formula	space group	method	theoretical VBM–CBM gap [eV]	observed
SnHgAg₂TeSe₃	Cm, #8	HSE06	0.19	-
Cd4TeSe3	I-42m	HSE06	1.47	-
PbLi₂GeS₄	I4̄2m, #121	HSE06	3.05	optical gap = 2.41 eV (reported as an indirect gap, at an unstated temperature)
Zn₃As₂O₈	P2₁/c, #14	HSE06	4.19	-